Computed values

With LDA, we obtain for a nanosheet of NbSSe (remark: doubtful) a D(E) averaged from about 0.4 eV below to about 0.4 eV above EF of 0.527 states/eV per atom.
With PBE+U, we obtain for a neutral Cu interstitial in WO3 in Pm-3m (32-atom cell) (remark: doubtful) a cell spin magnetic moment of 0.000 μB and a maximum site-projected spin moment of 0.000 μB.
Calculations on tetragonal SrTiO3 with HSE06 yield a theoretical minimum vertical band gap of 3.475 eV. Experimentally, it has a band gap of 3.26 eV (perovskite, single crystal, 3 K, optical absorption).
With PBE+D3, we obtain for the (11-20) face of LiGaAsI in R3m (film 12.4 angstroms in thickness) an ionization potential of 5.03 eV.
With PBEsol, we obtain for Cu3AsSe4 in I-42m a D(E) averaged from about 0.4 eV below to about 0.4 eV above EF of 0.387 states/eV per atom.
With r2SCAN, we obtain for a neutral vacancy on the lanthanum sublattice in La3Pt3Bi4 in I-43d (40-atom supercell) an average displacement of first-nearest-neighbor atoms away from the defect site of -0.045 Å and a maximum host-atom displacement of 0.187 Å.
Calculations on a substitutional bismuth impurity at the zinc site in MgZn2Te3 in Imm2 (1 out of 10) with r2SCAN (remark: doubtful) yield a theoretical widest gap in the density of states around EF of 0.848 eV.
With HSE06, we obtain for a nanosheet of InSb3Se4TeS (remark: doubtful: it includes the strain energy of another functional's geometry) a mixing enthalpy ΔH_mix with respect to InSb3Se4Te2 and InSb3Se4S2 in the same 2D structure of 24.09 meV/atom.
With PBE, we obtain for the (11-20) surface of PdNiIn3 in P3m1 (8.9 Å film) (remark: doubtful: it includes the strain energy of another functional's geometry) a γ_surf of 0.88 J/m2.
With HSE06, we obtain for a substitutional bromine impurity at the iodine site in a sheet of ZnI2 (1 out of 24) an E_vac − E_CBM of 2.89 eV.
With r2SCAN, we obtain for the (010) surface of HfMoO5 in Cm (3.8 Å film) an ionization potential of 7.06 eV.
Calculations on a neutral Se vacancy in orthorhombic PdSe2 in Pbca (24-atom cell, Se-rich) with r2SCAN (remark: doubtful: it includes the strain energy of another functional's geometry) yield a formation enthalpy of 1.36 eV.